At the r2SCAN+U level, silver iron oxide (Ag$_4$Fe$_3$O$_7$) (space group R$\bar{3}$, no. 148) (remark: the magnetic order is undecided) shows a maximum atomic magnetic moment μ$_{max}$ of 4.00 Bohr magnetons, a net magnetization of 0.07 T and an energy advantage of parallel spin alignment over the best alternative arrangement of -9.3 meV per magnetic atom. At the r²SCAN level, rhodium bismuth antimonide (Rh$_2$BiSb) (space group P2$_1$/m, no. 11) shows a bulk modulus B of 126 GPa. At the HSE06 level, K2BeP2 (space group Cmc21) shows a calculated electronic band gap of 2.09 eV. When PbSbO2I (alloy, I4/mmm) is measured, the band gap is 2.48 eV (UV/Vis diffuse reflectance). According to vdW-DF-cx, PbSbO2I (space group Cmmm) has a calculated electronic band gap of 1.55 eV. According to r²SCAN, potassium copper tin antimonide (K$_5$Cu$_4$Sn$_4$Sb$_6$) (space group R$\bar{3}$m, no. 166) (no spin) has a V/N of 30.6 Å^3/atom. At the r2SCAN+U+rVV10 level, rubidium iron chloride (Rb$_2$FeCl$_5$) (space group Cm, no. 8) shows a V/N of 29.5 Å^3/atom. According to an optimally tuned hybrid (PBE-based), baddeleyite-type niobium(V) oxynitride has a tuned percentage of short-range HF exchange of 11.6 % and a Wannier function spread (tuning orbital) of 2.04 Å². According to r2SCAN+D4, SbNH3Cl7 (space group P1) has a magnetization M of 0.00 Bohr magnetons per atom. At the PBE level, barium cerium nitride (BaCeN$_2$) (space group R$\bar{3}$m, no. 166) shows a formation energy from the elements of -1.01 eV/atom. At the r²SCAN level, cesium barium tantalum sulfide (CsBaTa$_2$S$_6$) (space group P$\bar{6}$, no. 174) shows a formation energy from the elements of -1.57 eV/atom. At the r2SCAN+D4 level, (C$_2$H$_6$O)$_2$(Br$_2$) (space group C2, no. 5) shows a crystallographic density D$_x$ of 1.80 g/cm³. As measured, Ho2O3 (Ia-3) has a volume of 14.80 Å³/atom (diffraction). According to PBEsol, B-type holmium sesquioxide has a V/N of 13.2 Å^3/atom. According to r2SCAN+U, potassium silver vanadium oxide (KAgV$_2$O$_6$) (space group C2/c, no. 15) has a crystallographic density D$_x$ of 3.80 g/cm³ and a ΔE vs. competing phases of -8 meV atom⁻¹. According to r²SCAN, neodymium iron nickel boride (NdFeNi$_3$B) (space group P6/mmm, no. 191) has a crystallographic density D$_x$ of 8.23 g/cm³, a ΔE vs. competing phases of 37 meV atom⁻¹ and a density of states at the Fermi level of 0.60 per eV per atom. At the r²SCAN level, TiIrGe (space group Pnma) shows a crystallographic density D$_x$ of 11.37 g/cm³, a ΔE vs. competing phases of -74 meV atom⁻¹, a cohesive energy of 6.01 eV/atom and a density of states at the Fermi level of 0.77 per eV per atom. According to r2SCAN+rVV10, bismuth scandium gallium oxide (Bi$_2$ScGaO$_6$) (space group Cm, no. 8) has a magnetization M of 0.00 Bohr magnetons per atom. At the HSE06 level, Cs$_2$(N$_3$)Br (space group P4/mmm, no. 123) shows a calculated smallest valence-to-conduction band separation at the same k-point of 5.17 eV. At the r²SCAN level, sodium chromium chloride (Na$_2$CrCl$_4$) (space group P2$_1$/c, no. 14) shows a magnetization M of 0.00 Bohr magnetons per atom. In the lab, CoAl2O4 (Fd-3m) shows a Young's modulus of 285 GPa (ceramic, 298 K, extrapolated to zero porosity). At the r2SCAN+U level, cobalt(II) aluminate (space group Fd$\bar{3}$m, no. 227) shows a shear modulus G of 100 GPa and an elastic modulus (E) of 259 GPa. At the r²SCAN level, PtSnF8 (space group C2/c) shows a calculated smallest valence-to-conduction band separation at the same k-point of 2.34 eV. According to r²SCAN, lithium lutetium iron oxide (Li$_2$Lu$_2$FeO$_5$) (space group P2$_1$/m, no. 11) (remark: the magnetic order is undecided) has a magnetization M of 0.00 Bohr magnetons per atom. At the r2SCAN+rVV10 level, Ag2Fe3Cl13 (space group P1) shows a formation energy from the elements of -0.92 eV/atom. At the r²SCAN level, Zr3Pd2CuGa3 (space group P-62m) shows a magnetization M of 0.00 Bohr magnetons per atom. According to HSEsol, Cs$_2$Ba$_3$GeCl$_4$ (space group Immm, no. 71) has a magnetization M of 0.00 Bohr magnetons per atom.